Computed values

formula; space group; theory; remark; result; measured
green phase BaSm2CuO5; -; PBE0; 4f moments left out; spin moment per Cu atom 0.71 Bohr magnetons; -
triclinic CuWO4; P-1; r²SCANh; -; spin moment per Cu atom 0.74 Bohr magnetons; ordered moment 0.67 μB (triclinic cuproscheelite, for Cu)
Ba2CuTeO6; C2/m; BEEF-vdW; it relaxed far from the starting structure; spin moment per Cu atom 0.54 Bohr magnetons; -
Y-124; Cmmm; revPBE+D3; -; spin moment per Cu atom 0.00 Bohr magnetons; -
copper aluminate spinel; -; SCAN; -; spin moment per Cu atom 0.70 Bohr magnetons; -
monoclinic CuO; C2/c; optB88-vdW; -; spin moment per Cu atom 0.00 Bohr magnetons; ordered moment 0.65 μB (for Cu)
T′-neodymium cuprate; -; SCAN; 4f moments left out; spin moment per Cu atom 0.53 Bohr magnetons; ordered moment 0.4 μB (single crystal, for Cu, 78 K, neutron diffraction)
chalcocyanite (copper(II) sulfate); -; rVV10; -; spin moment per Cu atom 0.58 Bohr magnetons; ordered moment 0.8 μB (CuSO4 type, for Cu, neutron diffraction)
Ba2YCu3O7; Pmmm; vdW-DF2; -; spin moment per Cu atom 0.00 Bohr magnetons; -
CuV2S4; Fd-3m; B3LYP; -; "spin moment per Cu atom 0.10 Bohr magnetons; spin moment per V atom 1.72 Bohr magnetons"; -
BiCu3O2(SeO3)2Cl; Pmmn; PBE+D3; -; spin moment per Cu atom 0.57 Bohr magnetons; -
Cu3CdTi4O12; Im-3; r²SCAN+U; -; spin moment per Cu atom 0.69 Bohr magnetons; -
rubidium tetrachlorocuprate; Cmce; LAK; -; spin moment per Cu atom 0.63 Bohr magnetons; -
copper(II) metaarsenite; P4_2/mbc; PBE+D3; -; spin moment per Cu atom 0.62 Bohr magnetons; -
dolerophanite (copper oxysulfate); -; PBE0; -; spin moment per Cu atom 0.75 Bohr magnetons; ordered moment 0.86 μB (monoclinic dolerophanite, for Cu, 1.5 K, neutron powder diffraction)
orthorhombic lithium copper vanadate; -; GGA-PBE; -; spin moment per Cu atom 0.57 Bohr magnetons; ordered moment 0.31 μB (orthorhombically distorted inverse spinel, single crystal, for Cu, elastic neutron diffraction)
CuSiO3·H2O dioptase; -; B3LYP; -; spin moment per Cu atom 0.75 Bohr magnetons; -
Er-211 (Er211); -; r²SCANh; 4f moments left out; spin moment per Cu atom 0.68 Bohr magnetons; -
Sr2CuO2Br2; I4/mmm; HSE06; -; spin moment per Cu atom 0.67 Bohr magnetons; -
CuSO4·5H2O; P-1; r²SCAN+U+rVV10; -; spin moment per Cu atom 0.80 Bohr magnetons; -
monoclinic cupric fluoride; -; revPBE+D3; -; spin moment per Cu atom 0.64 Bohr magnetons; ordered moment 0.75 μB (monoclinic distorted rutile, for Cu, neutron powder diffraction)
BaCuB2O5; C2; r²SCAN+rVV10; -; spin moment per Cu atom 0.67 Bohr magnetons; -
cesium tetrachlorocuprate(II); Pnma; BLYP; -; spin moment per Cu atom 0.51 Bohr magnetons; -
santarosaite (copper metaborate); -; r²SCAN0; -; spin moment per Cu atom 0.80 Bohr magnetons; -
tolbachite (cupric chloride); -; HSE06; -; spin moment per Cu atom 0.65 Bohr magnetons; ordered moment 0.5 μB (monoclinic layered, for Cu, 2 K, neutron powder diffraction)
green phase BaTm2CuO5; -; r²SCANh; 4f moments left out; spin moment per Cu atom 0.68 Bohr magnetons; -
Ho-211 (BaHo2CuO5); -; r²SCAN+D3; 4f moments left out; spin moment per Cu atom 0.63 Bohr magnetons; -
BaDy2CuO5; Pnma; r²SCAN0; 4f moments left out; spin moment per Cu atom 0.75 Bohr magnetons; -
CuHg(SeO3)2; P2_1/c; revPBE; it relaxed far from the starting structure; spin moment per Cu atom 0.58 Bohr magnetons; -
strontium copper oxychloride; I4/mmm; HSE06+D3; -; spin moment per Cu atom 0.67 Bohr magnetons; ordered moment 0.34 μB (for Cu, neutron diffraction)
type-a potassium copper trifluoride; -; B3LYP; -; spin moment per Cu atom 0.79 Bohr magnetons; ordered moment 0.49 μB (for Cu, neutron diffraction)
CuCd(SeO3)2; P2_1/c; r²SCAN; -; spin moment per Cu atom 0.68 Bohr magnetons; -